Simulation summary

Within DFT (PBE), CoNi3Ge2Si2 [No. 6] is found to have a volume of 12.9 Å³/atom.

Within r2SCAN meta-GGA, NbSb2 [C2/m] is found to have a volume of 22.9 Å³/atom. In the lab, it shows a volume of 22.25 Å³/atom (130 K, diffraction).

NbNO [I41md] (at 8 GPa) was studied in PET-OMAD-S (machine-learned potential), where its volume equals 12.5 Å³/atom. In experiments on NbNO (P21/c) at ambient pressure, the volume is 10.65 Å³/atom (diffraction).

Within DFT (PBEsol), HgZnSeTe [No. 160] (-3% biaxial strain in the (10-10) plane) is found to have a volume of 27.5 Å³/atom.

GaY3N4 [No. 156] was studied in r2SCAN meta-GGA, where its volume equals 16.4 Å³/atom.

Within DFT (PBEsol), NaCuSnN2 [No. 115] is found to have a volume of 15.5 Å³/atom.

Within DFT (PBEsol), Hf2V3N5 [No. 166] is found to have a volume of 9.6 Å³/atom.

MgZnO2 [No. 166] (-3% uniaxial strain along [0001]) was studied in PBEsol+D3(BJ), where its volume equals 9.2 Å³/atom.

Within DFT (PBE), GaLuO3 [Imm2] is found to have a volume of 11.6 Å³/atom.

Within PBE+U, Ba2Fe3AgO6 [No. 69] is found to have a volume of 15.7 Å³/atom.

Within DFT (PBEsol), monoclinic GaInO3 [C2/m] is found to have a volume of 12.6 Å³/atom. When GaInO3 (P63/mmc) is measured, the volume is 11.42 Å³/atom (diffraction).

Cu2ZnSnSe4 [I-42m] (+1% biaxial strain in the (100) plane) was studied in DFT (PBEsol), where its volume equals 22.9 Å³/atom. When unstrained Cu2ZnSnSe4 (I-42m) is measured, the volume is 22.93 Å³/atom (diffraction).

Ga3AlP3As [Cm] (+3% uniaxial strain along [010]) was studied in WC, where its volume equals 21.4 Å³/atom.

HfGe2Si3N8 [No. 6] was studied in MACE-MPA-0 (machine-learned potential), where its volume equals 12.2 Å³/atom.

rock-salt LiBr was studied in RPBE, where its volume equals 22.4 Å³/atom. When it is measured, the volume is 20.81 Å³/atom (diffraction).

Cd4SSeTe2 [No. 6] was studied in PET-OMAD-S (machine-learned potential), where its volume equals 30.2 Å³/atom.

Within GFN1-xTB (tight binding), Al8P5As2Sb [R3m] is found to have a volume of 21.8 Å³/atom.

SnZn5S6 [No. 156] was studied in DFT (PBE), where its volume equals 21.9 Å³/atom.

Within MACE-MPA-0 (machine-learned potential), Mg2ZrSiO6 [No. 146] is found to have a volume of 10.3 Å³/atom.

Within PET-OMat-S (machine-learned potential), NiCu2Al [No. 10] (+1% biaxial strain in the (001) plane) is found to have a volume of 12.2 Å³/atom.

Within MACE-MPA-0 (machine-learned potential), Mg2HgIn2Pb [No. 6] (-2% biaxial strain in the (010) plane) is found to have a volume of 25.2 Å³/atom.

Within DFT (PBE), Hf3ZrC2N2 [No. 12] (+2.4% biaxial strain in the (001) plane) is found to have a volume of 12.7 Å³/atom.

Cd2SeTe [No. 166] was studied in DFT (PBE) (remark: doubtful), where its volume equals 26.0 Å³/atom.

Within DFT (PBEsol), Co2PdFe [No. 11] (-1.5% biaxial strain in the (001) plane) is found to have a volume of 11.7 Å³/atom.

IrPdSi2 [No. 31] was studied in DFT (PBE), where its volume equals 14.7 Å³/atom.

Within DFT (PBEsol), Cu2InAl3 [No. 42] is found to have a volume of 15.7 Å³/atom.

Within PET-MAD-S 1.6 (machine-learned potential), Nb3AlC2 [No. 194] is found to have a volume of 13.5 Å³/atom.

Within PBE+D3(BJ), TiZrS2Se2 [No. 156] is found to have a volume of 21.2 Å³/atom.

LuGaAl2O6 [No. 146] was studied in MACE-MPA-0+D3(BJ) (machine-learned potential), where its volume equals 10.0 Å³/atom.

Nb [Im-3m] was studied in DFT (PBE), where its volume equals 18.3 Å³/atom. As measured, it has a volume of 18.56 Å³/atom (diffraction).

Within r2SCAN meta-GGA, VCuI2F [P2/m] is found to have a volume of 24.2 Å³/atom.

HfTiSe4 [No. 6] was studied in SevenNet-0 (machine-learned potential), where its volume equals 22.1 Å³/atom.